Calculated properties

Calculations on CaZnSn (space group P63mc) (at 1 GPa) with OFR2 yield a V/N of 22 Å^3/atom. As measured, CaZnSn (P63mc) at ambient pressure has a volume of 23.86 Å³/atom (diffraction).

With MN15-L, we obtain for intermetallic NbIrTiAl (space group #216) (remark: not the ground state) a near-Fermi-level density of states (DOS, window half-width ≈ 0.2 eV) of 0.197 states/eV per atom, an average Fermi velocity of 3.004 10⁵ m/s, a spin polarization near EF of 89.57 % and a highest spin magnetic moment among all atomic sites of 1.547 μB.

Calculations on Lu2Ir3Ga (space group R-3m) with DFT-r2SCAN yield a V/N of 17 Å^3/atom.

Calculations on trigonal BaSi2 (space group P-3m1) with DFT-PBEsol yield a V/N of 24 Å^3/atom. As measured, it has a volume of 25.20 Å³/atom (diffraction).

With DFT-HSE06, we obtain for CaLaIrGa (space group Amm2) (remark: without LO-TO splitting) a highest Γ-point phonon frequency of 199 1/cm.

With rVV10, we obtain for SbAsOS2 (space group #36) an average Sb nearest-neighbor distance of 2.503 Å.

With DD-RSH-CAM, we obtain for BeCN2 (space group #122) a theoretical E_gap of 7.3 eV.

Calculations on Ni4AgSb (nickel silver antimonide) (space group #12) with DFT-PBEsol (remark: without LO-TO splitting) yield a highest Γ-point phonon frequency of 253 1/cm.

Calculations on LuScGa4S8 (lutetium scandium gallium sulfide) (space group #12) with PET-MAD-S 1.6 (machine-learned potential) yield a formation energy per atom of -1.2 eV/atom.

With SOGGA, we obtain for ordered W0.5Mo0.5Pt (space group #123) (using the WMoRh2 cell parameters) a near-Fermi-level density of states (DOS, window half-width ≈ 0.2 eV) of 0.961 states/eV per atom and an average Fermi velocity of 3.753 10⁵ m/s.

With SOGGA11, we obtain for SrBeSbH (space group P3m1) (-1.5% uniaxial strain along [0001]) a theoretical E_gap of 1.5 eV.

With DFT-r2SCAN, we obtain for TaYN2O (space group #42) a conduction-band effective mass of 0.47 m_0.

With DFT (LDA), we obtain for NbVO5 (niobium vanadium oxide) (space group #40) a conduction-band effective mass of 0.76 m_0.

With r²SCAN+SOC, we obtain for In4AlAs5 (space group Imm2) a conduction-band effective mass of 0.03 m_0.

Calculations on ScMnPb (space group P63/mmc) with MACE-MPA-0 (machine-learned potential) yield a V/N of 21 Å^3/atom.

With DFT-PBEsol, we obtain for Tl3H2F (space group #71) (at 1.5 gigapascals) a lowest Γ-point phonon frequency excluding acoustic modes (imaginary reported as negative) of -506.4 1/cm.